When monoclinic Zn2GeSiN4 (Pc, #7) is calculated with HSE06@PBE, the calculated band gap is 4.20 eV.
When Sc5InN6 (C2/m) (+1% biaxial strain in the (100) plane) is calculated with WC, the calculated band gap is 0.43 eV.
When monoclinic ordered GeS0.5Te0.5 (Pm, #6) is calculated with B3LYP, the calculated band gap is 1.15 eV.
When cubic MgSc2Al (Fm-3m, #225) is calculated with DFT-LDA, the calculated band gap is 0.00 eV.
When fluorite-type chromium dioxide (Fm-3m, #225) is calculated with DFT (PBEsol), the calculated band gap is 0.59 eV.
When trigonal LaYbAl2O6 (P-3m1, #164) (at p = 10 GPa) is calculated with DFT (PBEsol) (remark: 4f levels left out), the calculated band gap is 3.72 eV.
We ran SCAN on monoclinic HfZrAs2P2 (Pm, #6) (uniaxial strain ε = +2.4% along [100]) and found that its calculated band gap is 0.00 eV.
We ran HSE06@PBE on 6H-silicon carbide (P63mc, #186) (shear strain of +5.4% between the [11-20] and [0001] directions) and found that its calculated band gap is 2.65 eV. Experiment gives unstrained SiC (6H, P63mc) a band gap of 3.0 eV (indirect).
We ran LDA (VWN) on monoclinic antimony(III) sulfide (Sb2S3) (C2/m, #12) (uniaxial strain ε = -3% along [100]) and found that its calculated band gap is 0.70 eV. Experimentally, unstrained Sb2S3 (orthorhombic stibnite, Pnma) has a band gap of 1.7 eV (single crystal, optical absorption).
We ran WC on a sheet of GeS (+0.75% uniaxial strain along a shortest lattice vector) and found that its calculated band gap is 1.69 eV.
We ran DFT-LDA on cubic sodium thioarsenate (Na3AsS4) (P-43m, #215) (using the Na3TaS4 cell parameters) and found that its calculated band gap is 2.58 eV.
When NiAg3 (P4/mmm) (-1.5% uniaxial strain along [110]) is calculated with WC, the calculated band gap is 0.00 eV.
When monoclinic HfGeSiO6 (P2, #3) is calculated with PW91, the calculated band gap is 4.55 eV.
We ran rSCAN on monoclinic Ta2Nb4O15 (Cm, #8) and found that its calculated band gap is 3.08 eV.
When hexagonal Lu2GaScO6 (P-6m2, #187) (uniaxial [1-100] strain of +4.5%, laterally clamped) is calculated with DFT-LDA, the calculated band gap is 2.83 eV.
We ran PBE+D3 on hexagonal close-packed strontium and found that its calculated band gap is 0.00 eV. In the lab, Sr (Fm-3m) shows a band gap of 0 eV (a metal, no gap).
When tetragonal ordered Sc0.75In0.25N (P4/mmm, #123) (uniaxial [100] strain of +2%, laterally clamped) is calculated with DFT-LDA, the calculated band gap is 0.18 eV.
We ran PBE0 on calcia (CaO) and found that its calculated band gap is 6.45 eV. When CaO (Fm-3m) is measured, the band gap is 7.0 eV.
We ran DFT (PBEsol) on zinc-blende ZnS (uniaxial strain ε = +0.5% along [110]) and found that its calculated band gap is 1.86 eV. In experiments on unstrained ZnS (zincblende, F-43m), the band gap is 3.66 eV (300 K).
We ran HSE06@PBE on wurtzite aluminum antimonide (biaxially strained by -2.25% in the (10-10) plane) and found that its calculated band gap is 1.33 eV. In experiments on unstrained AlSb (phase not stated), the band gap is 1.6 eV (indirect, conduction minimum near X).
When trigonal Zr3WMo2N6 (P3m1, #156) is calculated with DFT (PBE), the calculated band gap is 0.00 eV.
When GeSiS4 (I-4) (+3% uniaxial strain along [001]) is calculated with DFT (PBE), the calculated band gap is 2.25 eV.
When tetragonal ScInAl2N4 (I-4, #82) (uniaxial strain ε = +2.4% along [001]) is calculated with DFT (PBE), the calculated band gap is 2.58 eV.
When anatase-type stannic oxide is calculated with HSE03, the calculated band gap is 2.95 eV. When SnO2 (tetragonal) is measured, the band gap is 3.6 eV (bulk value).